Calculated properties

Be3CS (space group P3m1), -3.6% biaxial strain in the (0001) plane, other dimensions held by HSE06@PBE -> theoretical smallest valence-to-conduction band gap at the same k-point 2.764 eV
ZrHfS4 (space group No. 166), same cell size and shape as ZrTiS4 by r2SCAN -> avg. NN distance rNN 2.514 angstrom, avg. NN distance at the Hf site (8 neighbors) 2.654 angstrom
CrPtAs (space group No. 189), same cell size and shape as CrNiAs by PBE -> theoretical VBM–CBM gap 0.00 eV
Sr4RhNbO8 (space group No. 12) by MACE-MPA-0 (machine-learned potential) -> shear modulus (VRH average) 59.34 GPa, E_VRH 152.3 GPa
AuCu2Sn (space group No. 59), +2.25% shear deformation between [001] and [010] by PBEsol -> D(E) averaged from about 0.2 eV below to about 0.2 eV above EF 0.258 states/eV per atom, elastic strain energy 0.468 meV atom⁻¹, shear stress 0.483 GPa
SiC (space group Cm) by GFN1-xTB (tight binding) (remark: doubtful: it relaxed to a cell whose proportions differ from the given one's by over 8%) -> V/N 11.2 Å³/atom; vs expt.: SiC (R3m): volume 10.33 Å³/atom (diffraction)
BaCaF4 (space group P4/mmm), +1% biaxial strain in the (001) plane by HSE06@PBE -> theoretical smallest valence-to-conduction band gap at the same k-point 8.574 eV
bixbyite scandium(III) oxide by PBE -> me* 1.14 m_0
YScIn2N4 (space group Pmm2), +0.8% uniaxial strain along [100] by mBJ (remark: doubtful) -> directionally averaged hole effective mass (harmonic mean) 0.763 m_0
AlCu (space group No. 11), (010) biaxial strain, ε = -2% by PBEsol -> V/N 13.2 Å³/atom; vs expt.: unstrained AlCu (C2/m): volume 14.03 Å³/atom (diffraction)
MgZn3O4 (space group P3m1) by PBEsol -> me* 0.20 m_0
β-gallium monoselenide, (0001) biaxial strain, ε = +0.8% by PBE+D3(BJ) -> elastic strain energy 0.803 meV atom⁻¹
HfSiC2 (space group No. 186) by PW91 -> me* 0.33 m_0
CaCl2 (calcium dichloride), isolated sheet, uniaxial strain of -3% in the sheet plane, transverse to the shortest primitive vector by LDA -> theoretical VBM–CBM gap 5.52 eV
InAl3N4 (space group No. 156) by r²SCAN+D3(BJ)-ATM -> lowest ω_opt(Γ) (< 0 if imaginary) 97.64 cm-1, orientationally averaged electronic relative permittivity εr,∞ 4.870
LaYTi2O6 (space group No. 123), at p = 1.5 GPa by r2SCAN -> V/N 11.8 Å³/atom
SnSi2Ge3 (space group No. 156), -0.5% uniaxial deformation along [1-100] by PBEsol -> V/N 23.6 Å³/atom
Ti2Mo3Co3 (space group Amm2) by PBE -> V/N 13.9 Å³/atom
GeSi2N4 (space group Pm), -1% uniaxial strain along [010] by HSE06+D3(BJ) -> theoretical VBM–CBM gap 5.48 eV
FePtNi6 (space group P4/mmm), +3% uniaxial strain along [100] by PBEsol -> V/N 11.2 Å³/atom
Zn3O4 (space group No. 227) by PBEsol -> V/N 10.6 Å³/atom
YTaO4 (yttrium orthotantalate) (space group No. 115) by PBE -> directionally averaged hole effective mass (harmonic mean) 1.333 m_0
BaVI6O18 (space group P1) by PBE+U -> lattice parameter along the a axis 7.556 angstrom, length of lattice vector b 7.660 angstrom, cell length c 7.672 angstrom
Hf3SnS8 (space group No. 115) by SevenNet-l3i5 (machine-learned potential) -> lowest ω_opt(Γ) (< 0 if imaginary) -28.52 cm-1